Computed values

| formula | space group | system | experiment | theory | remark | result |
|---|---|---|---|---|---|---|
| AgGaS₂ (AGS) | P3m1 | +3% uniaxial strain parallel to [112̄0] | unstrained AgGaS2 (I-42d): band gap 2.58 eV | HISS | - | calculated minimum direct band gap 2.175 eV; hole eff. mass (directional harmonic avg.) 0.571 m0 |
| NaCu₂VS₄ | P4̄2m | - | - | r2SCANh | - | calculated electronic band gap 1.80 eV |
| MoPt₃Se₅Te₃ | P3m1 | - | - | DFT-HSE06 | - | calculated electronic band gap 0.00 eV |
| Sc2TiO5 | Cmcm | +1.6% biaxial strain in the (001) plane | - | DFT-r2SCAN | doubtful | me* 3.94 m0 |
| Mo₂Si₃ | P4̄c2 | - | - | DFT-r2SCAN | - | density 5.964 g/cm^3; average nearest-neighbor distance ⟨dNN⟩ 2.450 Å; a-axis lattice constant 5.758 Å; cell length c 9.276 Å; first-shell ⟨d⟩ at the Mo site 2.589 Å |
| ZrTaNb | P3m1 | - | - | DFT-PBEsol | - | cell volume per atom 18.9 Å^3/atom |
| ordered AlP₀.₅Sb₀.₅ | I4̄2d | - | - | DFT-PBEsol | doubtful | me* 0.32 m0 |
| CaHgGe | Pnma | - | - | PET-MAD-S 1.6 (machine-learned potential) | - | formation energy per atom -0.50 eV per atom |
| SrFeN₂ | Cmce | (100) in-plane biaxial strain of +0.75% | - | DFT-PBEsol | - | cell volume per atom 13.7 Å^3/atom |
| wurtzite-stannite copper zinc tin selenide | - | - | Cu2ZnSnSe4 (I-42m): volume 22.93 Å³/atom (diffraction) | PET-OMat-S (machine-learned potential) | - | cell volume per atom 23.9 Å^3/atom |
| GeSc₂HfO₆ | P6̄m2 | lattice parameters set to CdSc₂HfO₆ values | - | vdW-DF3-opt1 | - | DOS near EF (about ±0.2 eV) 0.111 states/eV per atom |
| Na₄TeO₅ | I4 | (110) in-plane biaxial strain of -0.5% | - | DFT-HSE06 | - | cell length c 4.829 Å; density 3.875 g/cm^3; average nearest-neighbor distance ⟨dNN⟩ 2.053 Å; minimum first-shell coordination distance d_min of Na 2.294 Å; first-shell Na bond distance (max.) 2.762 Å; out-of-plane strain ε⊥ for the (110) orientation 0.181 % |